Simulation summary

With LAK, we obtain for ZrNbTa2Si2 (Amm2) (at 6 GPa) a density of states within about 0.2 eV of the Fermi level of 0.605 states/eV per atom. Calculations on antiperovskite Cr3GaN (Pm-3m) with LAK yield a volume of 11.4 Å³/atom. With DFT (r2SCAN), we obtain for a two-dimensional crystal of GeSb2Te4 (GST124) (εyy = +1%, other strain components zero, y in-plane and ⊥ shortest lattice vector) (remark: doubtful) an electron affinity of 4.24 eV. With DFT (PBE), we obtain for Mg3Hg2ZnSe6 (P3m1) a formation energy of -0.79 eV/atom. As measured, unstrained NaF (Fm-3m) has a volume of 12.44 Å³/atom (303 K, diffraction). With DFT (PBE), we obtain for rock salt sodium fluoride (-1% biaxial strain parallel to (111)) a volume of 12.8 Å³/atom. With DFT (PBEsol), we obtain for LaCu4Ni (Cmmm) a density of states within about 0.2 eV of the Fermi level of 0.535 states/eV per atom. Calculations on CoNi3Si8 (Pmmm) (-1% biaxial strain parallel to (001)) with DFT (PBE) yield a volume of 13.0 Å³/atom. With PET-MAD-S 1.6 (machine-learned potential), we obtain for delta-molybdenum mononitride (P63mc) (-2% biaxial strain parallel to (0001)) an energy relative to the unstrained cell of 11.30 meV/atom and a mean in-plane stress, positive in tension of -9.391 GPa. Calculations on PtNiGe (Pm) (+1.6% biaxial strain parallel to (010)) with MS2 yield a density of states within about 0.4 eV of the Fermi level of 0.273 states/eV per atom. With HSE06@PBE, we obtain for ordered In0.5Ga0.5S0.5Se0.5 (R3m) (uniaxial strain ∥ [11-20]: -1.5%) a theoretical band gap of 1.70 eV. Calculations on ordered KCl0.5Br0.5 (R-3m) (-3% biaxial strain parallel to (0001)) with MACE-MPA-0+D3(BJ) (machine-learned potential) yield a volume of 32.1 Å³/atom. With DFT (r2SCAN), we obtain for Hf3TaSe7Te (P3m1) a density of states within about 0.4 eV of the Fermi level of 0.255 states/eV per atom. With DFT (r2SCAN), we obtain for Mg3CdHg2Te6 (Pm) a theoretical band gap of 0.86 eV. With PET-OMAD-S (machine-learned potential), we obtain for LiMgH2 (P4/mmm) (at 10 GPa) a bulk modulus of 69 GPa. Calculations on ordered Ba0.5Sr0.5ZrO3 (P4/mmm) with TPSS yield a mean electron effective mass of 0.50 m_e. Calculations on ordered BaZr0.5Ti0.5O3 (Amm2) (-1% biaxial strain parallel to (100)) with DFT (PBE) yield a longest distance from Ba to its first shell of neighbours of 3.079 Å and a strain normal to the (100) plane of 0.648 %. With MACE-MPA-0 (machine-learned potential), we obtain for ordered Sc0.6In0.4N (Immm) a volume of 12.1 Å³/atom. With RPBE, we obtain for ordered InP0.8Sb0.2 (I-4) a hole mass (harmonic mean over directions) of 0.122 m_e. In experiments on BiFeO3 (R3c), the highest zone-centre phonon is 598.84 cm⁻¹ (R3c, E mode, highest Raman-active mode). Calculations on rhombohedral bismuth ferrite with DFT (PBE) (remark: without LO-TO splitting) yield a highest zone-center phonon frequency of 546 cm-1. Calculations on a two-dimensional crystal of ordered W0.5Mo0.5Te2 with DFT-LDA (remark: doubtful) yield a mean electron effective mass of 0.55 m_e. With DFT (PBEsol), we obtain for GeSi11 (Pmm2) (uniaxial strain ∥ [010]: +1%) a lowest optical phonon at the zone centre (negative if imaginary) of 90.63 cm⁻¹. With SevenNet-0 (machine-learned potential), we obtain for TiVMoN3 (P3m1) a bulk modulus of 349 GPa. Calculations on Co2Pt3Si10 (I4/mmm) (-2.4% biaxial strain parallel to (001)) with DFT (PBEsol) yield a volume of 14.2 Å³/atom. With r²SCAN+D3(BJ)-ATM, we obtain for MgSnO2 (P42mc) a formation energy of -1.91 eV/atom. With hybrid DFT (HSE06), we obtain for orthorhombic silicon disulfide (uniaxial strain ∥ [010]: -1.5%) a theoretical smallest direct gap of 4.133 eV. Calculations on ordered In0.5Ga0.5As (P3m1) (+1.5% (11-20) biaxial strain, out-of-plane dimension fixed) with PET-OMat-S+D3(BJ) (machine-learned potential) (remark: without LO-TO splitting) yield a highest zone-center phonon frequency of 230 cm-1. With DFT (PBEsol), we obtain for ordered Ta1.5Nb0.5O5 (Pmm2) (+1% biaxial strain parallel to (001)) a mean electron effective mass of 0.56 m_e. Calculations on ordered Sn0.375Si0.625 (R3m) with PET-MAD-S 1.6 (machine-learned potential) yield a lowest optical phonon at the zone centre (negative if imaginary) of 47.49 cm⁻¹. With GLLB-SC, we obtain for TaNb2VO10 (Pm) (at 12 gigapascals) a mean electron effective mass of 2.79 m_e. Calculations on LiHg3O2 (R-3m) with DFT (PBEsol) yield a formation energy of -0.38 eV/atom. With DFT (PBEsol), we obtain for ordered Ge0.125Si0.875C (P3m1) (uniaxial strain ∥ [0001]: +1.5%) a theoretical band gap of 1.78 eV. With DFT (PBEsol), we obtain for CuIn3 (P63/mmc) a volume of 21.7 Å³/atom.